Simulation summary

At the MS-PBEl level, LaLuGeN2O2 in No. 156 shows an average volume per atom of 16.7 Å3/atom.

According to GGA-PBEsol, Sr2MnWO6 in No. 14 (remark: not the ground state) has a highest spin magnetic moment among all atomic sites of 4.119 μ_B. Experiment gives it an ordered moment of 4.54 μB (for Mn, 2.4 K, neutron powder diffraction).

At the MACE-MPA-0 (machine-learned potential) level, CuAg2N in No. 12 shows a bulk modulus B_0 of 94 GPa.

According to WC, ordered Hg0.4Mg0.6S0.8Se0.2 in No. 160 (+3% shear strain between [11-20] and [0001]) (remark: doubtful: the differences between the cells may be largely numerical noise or rounding) has an electron band mass of 0.11 m₀.

According to AM05, La4SbP2Se in No. 10 (on the lattice of La4AsP2Se) has a N(E) within ~0.2 eV of E_F of 0.310 states/eV per atom.

According to r²SCAN, Y2FeCoGe4 in No. 5 (+2.25% biaxial strain in the (001) plane) has a maximum distance from Fe to its first-shell neighbors of 2.390 Å and an out-of-plane strain normal to (001) of -2.444 %.

At the WC level, Fe2Ga in No. 164 shows a net magnetization of 1.50 μB per atom.

According to HSE, In2CrO6 in No. 121 (on the lattice of In2MoO6) has a calculated minimum vertical band gap of 3.225 eV.

At the HSE level, FeF3 in No. 221 (spins up-up-down-down) shows a net magnetization of 0.00 μB per atom.

At the rSCAN level, FeNi9Zn2 in No. 123 (at 7.5 GPa) shows a net magnetization of 0.63 μB per atom.

At the SevenNet-0 (machine-learned potential) level, La4Au3Zn in Pmm2 shows an average volume per atom of 28.1 Å3/atom.

At the DFT-LDA level, Ga2Al2NP3 in Cm (+2% biaxial strain in the (100) plane) (remark: doubtful) shows an electron band mass of 0.17 m₀.

At the SevenNet-0 (machine-learned potential) level, Mn4FeNi3 in No. 47 shows an average volume per atom of 12.2 Å3/atom.

According to r²SCAN, Nb4InGaC2 in P-6m2 (-0.8% biaxial strain in the (0001) plane) has an average volume per atom of 15.0 Å3/atom.

At the GGA-PBEsol level, Nb2MoRu4Ag in No. 123 shows a calculated bandgap of 0.00 eV.

At the optPBE-vdW level, CuAuLi8 in No. 88 (-0.5% biaxial strain in the (001) plane) shows an average volume per atom of 16.0 Å3/atom.

According to r2SCAN+D3(BJ), C22H14N2 in No. 14 (remark: without LO-TO splitting) has an ω_max(Γ) of 3570 1/cm.

At the SCAN level, NbAuIn in No. 194 shows a N(E) within ~0.2 eV of E_F of 0.802 states/eV per atom.

At the GGA-PBEsol level, ordered Rb0.75K0.25InBiH in No. 160 (on the lattice of Rb3KIn4Sb4H4) (remark: doubtful: the gap is so narrow that the bands may be inverted) shows an electron band mass of 0.02 m₀.

At the PET-OMat-S (machine-learned potential) level, Ni4Ge in No. 2 (remark: without LO-TO splitting) shows an ω_max(Γ) of 289 1/cm.

At the SevenNet-0 (machine-learned potential) level, BaLuO6I in P312 shows a frequency of the lowest Γ-point optical mode (negative values denote imaginary frequencies) of 72.74 1/cm.

According to r²SCAN, Hf2B3C in No. 44 (-1% uniaxial strain along [010]) has a maximum distance from B to its first-shell neighbors of 1.803 Å and a mean transverse strain ε_trans of 0.249 %.

At the AM05 level, Cr2GaN in No. 160 (no spin) shows a N(E) within ~0.4 eV of E_F of 1.053 states/eV per atom.

At the r²SCAN level, ordered La2Ru2Al0.5Ga0.5 in No. 5 (-1.2% biaxial strain in the (100) plane) shows a length of lattice vector a of 10.26 Å, a b-axis lattice constant of 5.859 Å, a lattice constant c of 7.783 Å, a density of 7.998 g/cm³, a mean NN distance of 2.602 Å and a shortest Ru–X distance (X in the first shell) of 2.561 Å.

At the M06-HF level, RbInI4O12 in No. 5 shows a calculated minimum vertical band gap of 11.11 eV.

According to HSE, KAuBa2Sb2 in No. 187 (remark: doubtful: it includes the strain energy of another functional's geometry) has a ΔH_f of -0.66 eV/atom.

According to GGA-PBEsol, Pb2SnTiO6 in No. 225 has a c44 of 31.05 GPa, a VRH Poisson's ratio of 0.374, a polycrystalline P-wave velocity of 5.231 km s⁻¹, a polycrystalline transverse sound velocity of 2.347 km s⁻¹ and a Debye temperature Θ_D from the average sound velocity of 337.1 K.

At the r2SCAN+rVV10 level, CaAg2Si2 in No. 139 (+1.2% biaxial strain in the (100) plane) shows a N(E) within ~0.2 eV of E_F of 0.272 states/eV per atom, an E(ε) − E(0) of 3.013 meV/atom and a mean biaxial stress (tension positive) of 2.033 GPa.

According to BLYP, Ti6Ga2C in No. 225 (remark: doubtful: it includes the strain energy of another functional's geometry) has a ΔH_f of -0.39 eV/atom.

According to B1WC, PNO2F6 in No. 12 (+2% biaxial strain in the (001) plane, other dimensions held) has a calculated bandgap of 5.33 eV.

At the mBEEF level, Ca2FeRu3Si2P2 in No. 8 (remark: doubtful: it includes the strain energy of another functional's geometry) shows a ΔH_f of -0.75 eV/atom.

According to GGA-PBEsol, GeSi13 in Cm (remark: doubtful) has an electron band mass of 0.26 m₀.